First-principles data

Crystal & Space group & System & Functional & Result & lab value \\
\hline
molybdenum pentafluoride (MoF$_{5}$) & No. 15 & - & rVV10 & net magnetization 0.17 Bohr magnetons per atom & - \\
Al$_{3}$CCo$_{8}$ & No. 89 & - & PBEsol & density of states N(E) averaged over approximately E$_{F}$ ± 0.4 eV 1.101 states/eV per atom; degree of spin polarisation around E$_{F}$ -54.84 %; shear modulus (VRH average) 36.24 GPa; Young's modulus E in the Hill approximation 101.0 GPa; elastic stiffness c11 255.0 GPa; elastic stiffness c12 198.9 GPa & - \\
nickel orthosilicate spinel & - & biaxial ε$_{∥}$ = +1.6%, (110) plane & HSE06 & volume per atom 9.5 A^3/atom & unstrained Ni2SiO4 (Fd-3m): volume = 9.30 Å³/atom (296 K, diffraction) \\
HfPt$_{4}$Si$_{2}$Y & No. 187 & in the YHfPt$_{4}$Ga$_{2}$ lattice & r2SCAN & phonon contribution to the basal-plane electrical resistivity at room temperature 9.866 μΩ·cm; phonon-induced electrical resistivity in the c direction at room temperature 150.3 μΩ·cm; electron-phonon mass enhancement parameter λ 0.193; 300 K electron mean free path 19.87 nm & - \\
ordered Zn$_{0.75}$Cd$_{0.25}$S$_{0.25}$Se$_{0.5}$Te$_{0.25}$ & No. 1 & - & PET-OMat-S (machine-learned potential) & shear sound speed (polycrystalline) 2.127 km s⁻¹; θ$_{D}$ from the mean sound velocity 240.2 K & - \\
γ-silicon nitride & No. 227 & ε_[111] = +4.5%, uniaxial & GFN1-xTB (tight binding) & volume per atom 9.3 A^3/atom & unstrained Si3N4 (P63/m): volume = 10.40 Å³/atom (295 K, diffraction) \\
Mo3S5Te & Cm & - & rev-vdW-DF2 & volume per atom 19.7 A^3/atom & - \\
AuNiTi$_{2}$ & No. 99 & - & r2SCAN & ab-plane ρ × λ 10.79 10⁻¹⁶ Ω m²; c-axis resistivity scaling figure of merit (ρ$_{0λ}$) 21.05 10⁻¹⁶ Ω m² & - \\